DFT results

1. CdSnGeO5 (space group C2/c), neutral O vacancy (site 1 of 3), 32-atom cell: HSE06 hybrid DFT calculated max. energy gap near E_F 2.402 eV, calculated energy of the lowest unoccupied state relative to the highest occupied state 2.402 eV
2. rhombohedral Y3NO3 (space group R-3m): DSH calculated max. energy gap near E_F 4.073 eV, calculated energy of the lowest unoccupied state relative to the highest occupied state 4.073 eV
3. monoclinic lutetium orthovanadate (LuVO4) (space group C2/c): B3PW91 calculated max. energy gap near E_F 4.582 eV, calculated energy of the lowest unoccupied state relative to the highest occupied state 4.582 eV; vs experiment: LuVO4 (I41/amd): band gap = 3.8 eV (single crystal)
4. triclinic PbFe2P4O14 (space group P-1): r2SCAN meta-GGA (remark: not the ground state) calculated max. energy gap near E_F 1.700 eV, calculated energy of the lowest unoccupied state relative to the highest occupied state 1.700 eV
5. langasite-type Ba3Ga3Si2TaO14, Ga-site Zn, 1 out of 6: HISS calculated max. energy gap near E_F 4.945 eV, calculated energy of the lowest unoccupied state relative to the highest occupied state 0.403 eV, net μ_spin per cell 1 μB, highest spin magnetic moment among all atomic sites 0.382 μB
6. orthorhombic ordered In0.375Ga0.625Sb (space group Pmm2), Sb-site Te (site 2 of 6), 1 out of 16: HSE06 hybrid DFT calculated max. energy gap near E_F 0.232 eV, calculated energy of the lowest unoccupied state relative to the highest occupied state 0.000 eV
7. cubic calcium metasilicate perovskite: evGW@r2SCAN calculated max. energy gap near E_F 7.289 eV, calculated energy of the lowest unoccupied state relative to the highest occupied state 7.289 eV
8. Ruddlesden–Popper Sr3Ti2O7 (space group I4/mmm), K substituting for Sr (12-fold site), 1 in 6: mTASK calculated max. energy gap near E_F 2.817 eV, calculated energy of the lowest unoccupied state relative to the highest occupied state 0.000 eV; vs experiment: undoped Sr3Ti2O7 (I4/mmm): band gap = 3.14 eV (powder, UV-visible diffuse reflectance)